- Mo2Co (#225), external pressure of 1.5 GPa: AM05 calculated VBM–CBM gap 0.00 eV
- HfNi2Si2 (#139), biaxially strained by +2% in the (001) plane, cell otherwise fixed: rVV10+SOC DOS near E_F (about ±0.2 eV) 0.513 states/eV per atom
- HfZrTi2Se8 (#21), -1.5% (010) biaxial strain: r2SCAN meta-GGA cell parameter a 7.261 Å, b-axis lattice constant 11.20 Å, cell length c 7.263 Å, density ρ 5.608 g/cm3, mean nearest-neighbor separation 2.555 Å, smallest first-neighbour distance of titanium 2.534 Å
- Sn2Re2S7Se (#156): DFT-LDA DOS near E_F (about ±0.4 eV) 0.367 states/eV per atom
- RuFe3Si4 (#146), -0.5% (0001) biaxial strain: HSE06 hybrid DFT (remark: doubtful: the step to a band edge, which was taken from another method's bands, may not hold here) calculated lowest direct band-gap energy E_dir 1.213 eV
- MnP-type iron arsenide: DFT (PBEsol) (remark: not the ground state) volume 12.9 A^3/atom; vs lab value: volume 13.82 Å³/atom (diffraction)
- bcc iron (#229), -2% (001) biaxial strain: r2SCAN meta-GGA DOS near E_F (about ±0.2 eV) 0.711 states/eV per atom, average Fermi velocity 4.413 10⁵ m/s, spin polarization near the Fermi level -66.19 %, highest spin moment of any atom 2.646 Bohr magnetons; vs lab value: unstrained Fe (Im-3m): ordered moment 2.2 μB (for Fe, polarized neutron diffraction)
- tin (#227), external pressure of 8 GPa: TPSS volume 31.2 A^3/atom; vs lab value: Sn (Fd-3m) at ambient pressure: volume 34.19 Å³/atom (diffraction)
- Ti2MoFe (#10): DFT (PBE) smallest first-neighbour distance of molybdenum 2.605 Å, maximum first-shell bond length around molybdenum 3.097 Å
- MnCoPtNi5 (#71): DFT (PBEsol) volume 11.3 A^3/atom
- YAgGe (P-62m), -3% uniaxial strain along [11-20]: SCAN (remark: doubtful: the k-mesh, or the interpolation on it, may be too coarse) DOS near E_F (about ±0.2 eV) 0.122 states/eV per atom
- BiSb3SeTe5 (#160), under uniaxial strain of +0.75% in the [001] direction: PBE+D3(BJ) volume 31.1 A^3/atom